At the HSE06@PBE level, AlAsO4 [I-4] (-1.6% biaxial strain in the (001) plane) shows a calculated band gap of 6.37 eV. At the DFT-r2SCAN level, trigonal LaY [#156] (remark: doubtful) shows an average electron speed at the Fermi level of 2.295 10⁵ m/s. According to DFT-PBE, rhombohedral scandium aluminate (ScAlO3) [#161] has a density of 3.969 g/cm3, an average nearest-neighbor distance of 1.927 Å, a lattice parameter a of 5.106 Å, a lattice parameter c of 13.34 Å and a ⟨dNN⟩ (Sc site, 6-fold coordination) of 2.137 Å. In the lab, ScAlO3 (perovskite, Pnma) shows a density of 4.28 g/cm³. According to DFT-PBEsol, thenardite (anhydrous sodium sulfate) [#70] (+4.5% (001) biaxial strain) has a V/N of 13.6 Å³ per atom. Measurements on unstrained Na2SO4 (Fddd) find a volume of 12.67 Å³/atom (diffraction). According to DFT (LDA), BiTe [P63/mmc] (started as NiAs type) has an average DOS within approximately ±0.2 eV of the Fermi level of 0.603 states/eV per atom. According to PET-OMat-S (machine-learned potential), monoclinic Hf4Si3Ge [#10] (remark: without LO-TO splitting) has an ω_max(Γ) of 354 1/cm. At the DFT (LDA) level, layered Li2MnO3 [#12] (9 GPa) shows a maximum distance from Mn to its first-shell neighbors of 1.869 Å and a ΔV/V0 of -5.832 %. According to PBE0@PBE, rhombohedral AsSbSeTe2 [#160] (remark: doubtful: the step to a band edge, which was taken from another method's bands, may not hold here) has a calculated Eg (direct) of 0.560 eV.